DFT results

As measured, unstrained LaAl (Cmcm) has a band gap of 0 eV (a metal, no gap). Within DFT-LDA, LaAl in #194 (lattice fixed to that of SrAl) is found to have a computed band-gap energy of 0.00 eV.